Computed values

formula & space group & theory & result & experimental value \\
\hline
Tl$_{2}$Li$_{5}$ & R$\bar{3}$m & DFT-r2SCAN & lattice constant a 4.666 Å; lattice constant c 20.36 Å & a = 4.716, c = 20.399 Å (diffraction) \\
Pt$_{5}$Fe & C2/m & DFT-r2SCAN & lattice constant a 12.02 Å; lattice constant b 2.760 Å; lattice constant c 5.548 Å & - \\
lunar caustic & R$\bar{3}$c & DFT-HSE06 & lattice constant a 5.224 Å; lattice constant c 17.70 Å & a = 5.174, c = 17.018 Å (calcite type (NaNO3 structure), hexagonal cell, 483 K) \\
PtAgCuAl9 & P4mm & DFT-r2SCAN & lattice constant a 2.813 Å; lattice constant c 23.33 Å & - \\